HSE06 run on Nb2MoSiGe (Pmc21) finished: theoretical band gap = 0.00 eV
HSE06 run on CrCu8 (I4/mmm), (110) surface plane, 10.8 Å film finished: theoretical band gap = 0.00 eV
r²SCAN+SOC run on Ta12Cr (R-3m) finished: theoretical band gap = 0.00 eV
PBEsol run on indium monoselenide, (001) surface slab, about 9 Å thick, with Pb for the outermost In finished: theoretical band gap = 0.00 eV
HISS run on ZrSSe (P2/m), free-standing 2D crystal, 2 layers finished: theoretical band gap = 1.57 eV; vs observed: bulk ZrSSe (alloy, P-3m1): band gap = 1.32 eV (optical absorption)
r2SCAN run on TiCoAgAl (P4mm), (110) surface plane, 16.1 Å film finished: theoretical band gap = 0.00 eV
r2SCAN run on RbAgO2 (C2/c), (100) surface plane, 9.8 Å film finished: theoretical band gap = 0.69 eV
LDA run on Pb2CdO2Br2 (C2/m) finished: theoretical band gap = 2.03 eV